Computed values

rVV10 run on rhombohedral Zn₂GeO₄ finished: calculated energy band gap = 1.68 eV [measured: band gap = 4.68 eV]
rev-vdW-DF2 run on VCl₃ (R3̄) finished: calculated energy band gap = 0.00 eV [measured: VCl3 (R-3): band gap = 2.08 eV (film, 1 layer, 4.3 K, scanning tunnelling spectroscopy)]